Computed values

Crystal & Symmetry & System & Theory & Remark & Result & expt. \\
\hline
TaWN2 & P-6m2 & - & DFT (PBEsol) & - & volume 10 Å³/atom & - \\
HfV2O6 & C222 & - & rev-vdW-DF2 & - & N(E) within ~0.2 eV of E_F 0.257 states/eV per atom; near-E_F spin polarization 89.72 %; maximum site-projected spin moment 0.933 Bohr magnetons & - \\
Si2GeSn & Pmma & uniaxially strained by +0.8% along [100] & DFT (PBE) & - & N(E) within ~0.2 eV of E_F 0.088 states/eV per atom; energy relative to the unstrained structure 0.267 meV/atom; stress along the uniaxial loading direction (positive for tension) 0.657 GPa & - \\
α-B & R-3m & -2.4% biaxial strain in the (10-10) plane & DFT (PBEsol) & without LO-TO splitting & top zone-centre optical mode 1254 cm^-1 & - \\
AuGaSe2 & P3m1 & - & r2SCAN meta-GGA & - & calculated band-gap energy 0.0 eV & - \\
ErS2 & P4/nmm & - & DFT (PBEsol) & - & maximum site-projected spin moment 2.646 Bohr magnetons & - \\
BeBr2 & Ibam & - & DFT-LDA & - & volume 24 Å³/atom & volume = 26.77 Å³/atom (diffraction) \\
MoSTe & R3m & +1% uniaxial strain along [1-100] & r²SCAN+D3(BJ) & - & average transverse strain -0.233 % & - \\
Y2Sc5GaN8 & P4/mmm & (001) in-plane biaxial strain of +2%, no out-of-plane cell relaxation & SevenNet-l3i5 (machine-learned potential) & - & lowest zone-centre optic mode frequency (negative when imaginary) -138.4 cm^-1 & - \\
LaNbO4 & Cmmm & on the lattice of YNbO4 & mBJ & - & harmonic mean of the directional hole effective masses 1.354 m₀ & - \\
HfGeSi2O8 & Immm & - & AM05 & doubtful: it includes the strain energy of another functional's geometry & formation enthalpy -2.5 eV per atom & - \\
YCr2B6 & Immm & - & DFT (PBEsol) & - & lowest zone-centre optic mode frequency (negative when imaginary) 168.1 cm^-1 & - \\
AlCu3 & Pmm2 & lattice parameters set to NiCu3 values & vdW-DF & doubtful & average band velocity magnitude at E_F 8.275 10⁵ m/s & - \\
V2PBr & Amm2 & - & vdW-DF & - & N(E) within ~0.4 eV of E_F 0.539 states/eV per atom; maximum site-projected spin moment 1.996 Bohr magnetons & - \\
NiSiC & F-43m & - & RPBE & - & N(E) within ~0.2 eV of E_F 0.288 states/eV per atom; average band velocity magnitude at E_F 4.814 10⁵ m/s & - \\
RuIrNiCu & Pmm2 & uniaxially strained by -0.5% along [100] & DFT (PBE) & - & N(E) within ~0.2 eV of E_F 1.015 states/eV per atom; average band velocity magnitude at E_F 3.000 10⁵ m/s; energy relative to the unstrained structure 0.441 meV/atom & - \\
MgZnAl4O8 & F-43m & at 5 GPa & rigid-ion Morse (force field) & - & volume 9 Å³/atom & - \\
fluorite magnesium difluoride & - & - & DFT (PBE) & without LO-TO splitting & top zone-centre optical mode 384 cm^-1 & MgF2 (rutile, P42/mnm): highest zone-centre phonon = 511.2 cm⁻¹ (single crystal, 300 K, Raman spectroscopy) \\
Ta7W & Im-3m & under biaxial strain of +4.5% in the (001) plane & PW91 & - & N(E) within ~0.2 eV of E_F 1.170 states/eV per atom & - \\
palladium monoselenide & P42/m & uniaxially strained by +2% along [100] & DFT (PBEsol) & - & volume 20 Å³/atom & unstrained PdSe (P42/mbc): volume = 19.50 Å³/atom (153 K, diffraction) \\
Nb3N2 & R-3m & - & PET-MAD-S 1.6 (machine-learned potential) & - & C44 74.14 GPa; Poisson's ratio from the Hill-averaged bulk and shear moduli 0.373; isotropic aggregate V_P 6.251 km/s; speed of sound (shear waves, polycrystal) 2.811 km/s; θ_D from the mean sound velocity 405.9 K & - \\
TiO2 & P3221 & +1.6% biaxial strain in the (0001) plane & rev-vdW-DF2 & - & energy relative to the unstrained structure 13.64 meV/atom; mean biaxial stress (tension positive) 1.076 GPa & - \\
zirconium silicon sulfide & P4/nmm & under biaxial strain of +0.5% in the (001) plane & DFT-LDA & - & relative change in the (001) interplanar spacing -0.370 % & - \\
CdI2-type MgBr2 & P-3m1 & +1% biaxial strain in the (0001) plane, other dimensions held & PBE+D3(BJ) & without LO-TO splitting & top zone-centre optical mode 296 cm^-1 & - \\
Ba6In2NF & Fm-3m & uniaxially strained by -3.6% along [001] & PET-MAD-S 1.6 (machine-learned potential) & - & volume 34 Å³/atom & - \\
Ni2CuSn & Amm2 & pressurized to 6 GPa & DFT-LDA & - & calculated band-gap energy 0.0 eV & - \\
orthorhombic lead dichloride & - & under biaxial strain of +3% in the (001) plane & r2SCAN meta-GGA & - & a-axis length 7.889 Å; unit-cell parameter b 4.686 Å; c lattice constant 8.926 Å; crystal density 5.598 g/cc; mean nearest-neighbor separation 2.833 Å; minimum first-shell coordination distance d_min of Pb 2.790 Å & PbCl2 (Pnma): a = 7.605 Å (compiled crystal data, on the paper's own axes); unstrained PbCl2 (Pnma): density = 5.85 g/cm³ (293 K) \\
SiGe & R3m & (0001) in-plane biaxial strain of +1%, no out-of-plane cell relaxation & Tersoff (force field) & - & lowest zone-centre optic mode frequency (negative when imaginary) 170.0 cm^-1 & - \\
Pt3Zn3Al2 & R3m & - & PET-OMAD-S (machine-learned potential) & without LO-TO splitting & top zone-centre optical mode 364 cm^-1 & - \\
HfZr3Nb2N6 & P3m1 & - & r2SCAN meta-GGA & - & calculated band-gap energy 0.0 eV & - \\
LaFeSi & P4/nmm & -1% uniaxial strain along [110] & DFT (PBEsol) & - & average transverse strain 0.273 % & - \\
NaLi2F3 & I4/mmm & uniaxially strained by -1% along [001] & SevenNet-l3i5 (machine-learned potential) & - & energy relative to the unstrained structure 0.280 meV/atom; stress along the uniaxial loading direction (positive for tension) -0.886 GPa & - \\